Crystal  measured  Functional  Volume [Å³/atom]
tolbachite (CuCl2)  volume 21.92 Å³/atom (diffraction)  r²SCAN+rVV10  21.2